| formula | space group | case | theory | remark | result | experiment |
|---|---|---|---|---|---|---|
| Ba3 Sb3 Y1 | C2/c, #15 | - | r2SCAN meta-GGA | - | lattice constant a 10.69 Å; lattice constant b 13.73 Å; lattice constant c 8.649 Å | - |
| Cl2 I1 Na1 | R-3m, #166 | neutral V_Cl, 28-atom cell, μi = μi(pure element) | r²SCAN+D3(BJ) | doubtful: it includes the strain energy of another functional's geometry | formation energy 1.8 eV | - |
| TiTaMo4 | Cmmm | (100) surface, 4.4 Å film | r2SCAN meta-GGA | - | density of states within about 0.2 eV of the Fermi level 1.492 states/eV per atom | - |
| Al1 N1 O8 Si1 Y4 | P21/c, #14 | C_N, 1 in every 4 substituted | revPBE0 | - | theoretical widest gap near the Fermi level 3.075 eV; theoretical gap between filled and empty levels 3.075 eV; net spin moment of the cell 1 μB; largest spin moment on one atom 0.356 μB | undoped Al1 N1 O8 Si1 Y4 (P21/c): band gap 4.56 eV (powder, 295 K, diffuse reflectance) |
| Ti2Mo3 | C2/m | (100) surface, 6.3 Å film | r2SCAN meta-GGA | - | work function 3.4 eV | - |
| Ba2 Rh1 | P42/mnm, #136 | - | DFT (PBEsol) | - | formation energy -0.1 eV/atom | - |
| Ge2 Pd1 Rh1 Sr1 | P4/nmm, #129 | neutral N_i, 30-atom cell, μi = μi(pure element) | r2SCAN meta-GGA | doubtful | formation energy 0.8 eV | - |
| Nd1 Sb1 Te1 | P4/nmm, #129 | (001) face, t_film = 9.2 Å | DFT (PBEsol) | - | work function 5.0 eV | - |